Simulation summary

compound; symmetry; system; method; remark; result; observed
acetone adsorbed on bare C54-TiSi2(001); -; adsorbed as the whole molecule, 0.64 per square nanometre; r²SCAN+rVV10; "the thin slab distorts; the surface is metastable, as it has a lower form"; "q_ads (Bader, net) -1.51 e; ΔWF on adsorption -0.22 eV"; -
iridium monosilicide (IrSi); No. 62; (011) face, outer planes as cut: Si2/Ir2/Ir2/Si2 at depths of 0.0/0.8/1.1/1.8 Å, axes: 5.6 × 3.3 × 6.3 Å; RPBE//rev-vdW-DF2; not checked against measurements; WF 4.64 eV; IrSi (Pnma): work function 5.08 eV (photoemission in UHV)
bare CoSi2(111), ending in a Si-Co-Si trilayer; -; "Cl atom (in Cl3Ge; bonded to Ge; one of 2 alike) of reacted GeCl4 (split into Cl3Ge (on Co and Si) and Cl (on Co and Si)), coverage 0.91 per nm²"; PBEsol ΔSCF on r²SCAN+rVV10 geometries; "not checked against measurements; other products may be lower"; Cl 2p3/2 binding energy shift relative to Cl bonded to Ge in gas-phase GeCl₄ (work function of the adsorbate-free surface added) -2.77 eV; -
wurtzite Zn0.67Mg0.33O with Ti on 2.08% of the cation sites and compensating vacancies on 2.08% of the cation sites; -; stress-free, one quasi-random Zn30Mg16TiO48 cell, single domain; DFT-r2SCAN; not checked against measurements; "e33 1.40 C/m²; e31 -0.57 C/m²; e15 -0.42 C/m²; piezoelectric stress constant e31,f of a clamped thin film -1.37 C/m²"; -
oxidative addition IrCl(CO)₃(g) + SiH₄(g) → IrH(SiH₃)Cl(CO)₃(g); -; -; PW6B95-D3(BJ)//ωB97X-D3(BJ); the same calculation in ωB97M-V missed its lab check on activation energies; ΔH‡ (298 K, singlet path, vs. separated reactants) 16.9 kJ/mol; -
splitting of adsorbed Ta(NH₂)F into adsorbed Ta(NH)F and one hydrogen adatom on the nitrogen-terminated (10-11) plane of epsilon-phase TaN; -; -; harmonic transition-state theory on optB88-vdW//rev-vdW-DF2; the same calculation in rev-vdW-DF2 missed its lab check on barriers; "log₁₀ of the forward rate constant kf (s⁻¹) at 200 °C 5.5; log₁₀ of the forward rate constant kf (s⁻¹) at 300 °C 6.9; log₁₀ of the forward rate constant kf (s⁻¹) at 400 °C 7.8; base-10 logarithm of the per-site reverse rate constant in s⁻¹ at 300 °C and unit coverages -2.7"; -
NH₂- and NH-covered beta-phase Si₃N₄(0001) (6.0 and 6.0 per nm², respectively); -; "surface N atom (bonded to 2 H and Si, and to Ga of the adsorbate; donating an H bond to N; level with the adsorbate-free surface's top heavy atom) beside the adsorbed product of the step N-GaMe2* + NH3 → N-GaMe(NH2)* + CH4 (earlier: GaMe3 binds at N-H and loses Me as CH4), 0.67 nm⁻² coverage"; r²SCAN+rVV10; the product may have lower forms; "d_N-H 1.02 angstrom; d_N-Si 1.78 angstrom; d(N–Ga_ads) 2.07 angstrom; H···acceptor distance of the hydrogen bond donated to N 1.99 angstrom"; -
F-43m InAs containing 6.6×10²⁰ cm⁻³ of Zn_In defects (3.7% of In sites); -; neutral dopant repeated periodically, cell clamped at the dopant-free r2SCAN+rVV10 lattice, SO coupling ignored; LAK on r²SCAN geometries; the same calculation in HSE06 missed its lab check; "optical bandgap increase with EF lowered rigidly in the undoped host bands to give the same hole count 0.382 eV; hole optical mass from rigid-band filling of the pure host to the same carrier concentration 0.494 m_0; rigid-band unscreened plasma energy of the pristine host at equal hole density 1.35 eV"; -